{"compound": "ordered ReS1.5Se0.5", "space_group": "P3m1, no. 156", "method": "PBE+D3(BJ)", "formation energy [eV per atom]": -0.33}
{"compound": "Hf2Ti7", "space_group": "Amm2, no. 38", "method": "PET-OMat-S (machine-learned potential)", "volume [Å³ per atom]": 18.3}
{"compound": "ZrNiSi2", "space_group": "Pmn2_1, no. 31", "method": "DFT (r2SCAN)", "density of states within about 0.2 eV of the Fermi level [states/eV per atom]": 0.263}
{"compound": "ordered GaAs0.4Sb0.6", "space_group": "R3m, no. 160", "method": "TPSS", "remark": "doubtful: it includes the strain energy of another functional's geometry", "formation energy [eV per atom]": -0.18}
{"compound": "ordered ZnS0.5Se0.5", "space_group": "R3m, no. 160", "system": "+2.4% uniaxial deformation along [0001]", "method": "DFT (PBEsol)", "remark": "doubtful", "static dielectric constant": 9.9}
{"compound": "cubic GeSe", "lab value": "GeSe (Pnma): formation enthalpy = -50.3 kJ/mol (298.15 K)", "method": "DFT (PBE)", "formation energy [eV per atom]": -0.21}
{"compound": "WN2", "space_group": "P6_3/mmc, no. 194", "method": "AM05", "elastic constant C33 [GPa]": 1011, "elastic constant C44 [GPa]": 237.5, "Poisson's ratio (Hill average)": 0.240, "longitudinal speed of sound in a polycrystal [km/s]": 7.494, "transverse speed of sound in a polycrystal [km/s]": 4.383, "elastic Debye temperature [K]": 684.6}
{"compound": "Ti2ZrCN2", "space_group": "I4/mmm", "system": "-4.5% biaxial strain in the (110) plane, other dimensions held", "method": "DFT (r2SCAN)", "mean distance to the nearest neighbour [Å]": 2.028, "shortest distance from Zr to its first shell of neighbours [Å]": 2.127, "longest distance from Zr to its first shell of neighbours [Å]": 2.227}
{"compound": "CrBr3", "space_group": "R-3", "lab value": "optical gap = 1.48 eV (1.6 K, photoluminescence)", "method": "PBE0", "theoretical band gap [eV]": 3.61}
{"compound": "SiC", "space_group": "P6_3/mmc, no. 194", "system": "+1% uniaxial deformation along [11-20]", "method": "PW91", "density of states within about 0.2 eV of the Fermi level [states/eV per atom]": 0.111}
{"compound": "MnFeC2O6", "space_group": "R-3, no. 148", "system": "+3% biaxial (0001) strain at constant perpendicular cell length", "method": "PET-OMat-S (machine-learned potential)", "energy relative to the unstrained cell [meV/atom]": 15.42, "mean in-plane stress, positive in tension [GPa]": 7.292}
{"compound": "ZnGeN2", "space_group": "P2_1/c, no. 14", "lab value": "ZnGeN2 (orthorhombic, Pna21): band gap = 3.3 eV", "method": "DFT (r2SCAN)", "theoretical band gap [eV]": 2.00}
{"compound": "SrSc2TiO6", "space_group": "Pmc2_1, no. 26", "method": "DFT (PBEsol)", "lattice constant a [Å]": 7.909, "lattice constant b [Å]": 5.253, "lattice constant c [Å]": 5.576, "density [g/cm³]": 4.607, "mean distance to the nearest neighbour [Å]": 2.035}
{"compound": "CoTe", "space_group": "P6_3/mmc, no. 194", "lab value": "a = 3.88, c = 5.37 Å (B8), density = 8.77 g/cm³ (B8)", "method": "DFT (PBEsol)", "lattice constant a [Å]": 3.851, "lattice constant c [Å]": 5.203, "density [g/cm³]": 9.270, "mean distance to the nearest neighbour [Å]": 2.576}
{"compound": "AgGaSeTe", "system": "atomically thin sheet", "method": "rSCAN", "density of states within about 0.2 eV of the Fermi level [states/eV per atom]": 0.918}
{"compound": "Zn3Al2O6", "space_group": "R3m, no. 160", "method": "DFT (PBEsol)", "hole mass (harmonic mean over directions) [m_e]": 1.268}